Task: estimate the HSE12s result for CdO in P6_3/mmc.
Answer: atomic volume 15 Å³ per atom
Measurements on CdO (Fm-3m) find a volume of 12.95 Å³/atom (diffraction).

Q: What does r2SCAN+SOC give for CdInGaSe2Te2 in C2 (-1.2% uniaxial strain along [001])?
A: The strain energy is 0.399 meV/atom and the uniaxial stress σ (positive in tension) is -0.333 GPa.

Q: What does rev-vdW-DF2 give for SiC in Cmmm (at 3 GPa)?
A: The atomic volume is 14 Å³ per atom.
Measurements on SiC (R3m) at ambient pressure find a volume of 10.33 Å³/atom (diffraction).

Task: estimate the WC result for In4Co in I4/mmm (remark: without LO-TO splitting).
Answer: highest phonon wavenumber at q = 0 (without LO–TO splitting) 186 1/cm